First-principles data

Formula, Symmetry, System, Functional, Average volume per atom [Å^3/atom], measured
Li₂NbBiO₆, "R3, No. 146", -, PBE, 12.5, -
MgCdS₂, "P4/mmm, No. 123", -, PET-MAD-S 1.6 (machine-learned potential), 19.1, -
cesium silver bismuth iodide (Cs₂AgBiI₆), "P4/mmm, No. 123", -, PET-OMAD-S (machine-learned potential), 43.8, -
Pt₂Te₃, "R3̄m, No. 166", under uniaxial strain of +3.6% in the [0001] direction, PBE+D3(BJ), 23.8, unstrained Pt2Te3 (R-3m): volume 23.54 Å³/atom (diffraction)